DFT results

GdAlB4 (Cmmm) / r²SCAN / formation energy from the elements: -0.5 eV atom⁻¹
F₅Fe₂ORb (Imma) / r2SCAN+U / average volume per atom: 16 Å³ per atom
AcNaO₆Tc₂ (Cmcm) / r2SCAN+rVV10 / max. atomic moment: 1.48 μ_B / saturation magnetization: 0.00 T / ferromagnetic stabilization energy relative to the lowest competing magnetic order: -331 meV per magnetic atom
cadmium dolomite (C₂CdMgO₆) / HSE06 / average volume per atom: 10 Å³ per atom; vs measured: volume = 10.30 Å³/atom (diffraction)
Co2MnO4 (Imma) / r²SCAN / theoretical density: 5.56 g/cc / signed distance to the hull of all other phases (positive above): 33 meV atom⁻¹ / energy of cohesion: 5.01 eV atom⁻¹ / N(EF): 0.16 per eV per atom
CuIrZr₂ (Fm-3m) / r²SCAN / total magnetic moment per atom: 0.0 μ_B/atom
epsilon-Fe₂O₃ / r2SCAN+U+rVV10 / theoretical density: 5.01 g/cc / signed distance to the hull of all other phases (positive above): 41 meV atom⁻¹; vs measured: Fe2O3 (hematite, R-3c): density = 5.27 g/cm³ (initial density before shock)
Nb₉Ti₄ (I4/m) / r²SCAN / theoretical density: 7.41 g/cc / signed distance to the hull of all other phases (positive above): 38 meV atom⁻¹ / energy of cohesion: 5.86 eV atom⁻¹ / N(EF): 1.59 per eV per atom
CsAs4O6F (P1) / rev-vdW-DF2 / formation energy from the elements: -1.5 eV atom⁻¹
CMgZn (F-43m) / r²SCAN / formation energy from the elements: 0.3 eV atom⁻¹
MgMo₃S₄ (P-1) / r²SCAN / formation energy from the elements: -1.0 eV atom⁻¹
Ta5Zn18 (C2/m) / r²SCAN / total magnetic moment per atom: 0.0 μ_B/atom
AsLi₂Pt (F-43m) / r²SCAN / average volume per atom: 14 Å³ per atom
LiSnBO3 (P-1) / r²SCAN / theoretical density: 3.69 g/cc / signed distance to the hull of all other phases (positive above): 15 meV atom⁻¹ / energy of cohesion: 5.42 eV atom⁻¹
Be₂O₅Zn₃ (P2₁) / PBE / total magnetic moment per atom: 0.0 μ_B/atom
BeCo₃Ga₂ (P4/mmm) / r²SCAN / average volume per atom: 11 Å³ per atom
BiEu₃N (Pm-3m) / PBE / max. atomic moment: 6.60 μ_B / saturation magnetization: 1.89 T / spin polarization ratio at the Fermi energy (absolute value): 93 % / ferromagnetic stabilization energy relative to the lowest competing magnetic order: 41 meV per magnetic atom
As₂Fe₂Se₇Sr₈ (C2/m) / r2SCAN+rVV10 / total magnetic moment per atom: 0.0 μ_B/atom
ClO₄Rb (Pnma) / HSE06 / average volume per atom: 18 Å³ per atom; vs measured: volume = 16.82 Å³/atom (diffraction)
In₂Pd₃ (Pnma) / r²SCAN / formation energy from the elements: -0.6 eV atom⁻¹
Au₄HgP₄Pb (P2₁/m) / r2SCAN+rVV10 / K0: 92 GPa
BaNO₃Re (Pnma) / HSE06 / average volume per atom: 18 Å³ per atom
Mo₂NaO₄ (P-1) / r2SCAN+rVV10 / theoretical density: 5.59 g/cc / energy of cohesion: 5.59 eV atom⁻¹
ScAuSi (P-62m) / r²SCAN / modulus of elasticity in shear: 66 GPa / E: 169 GPa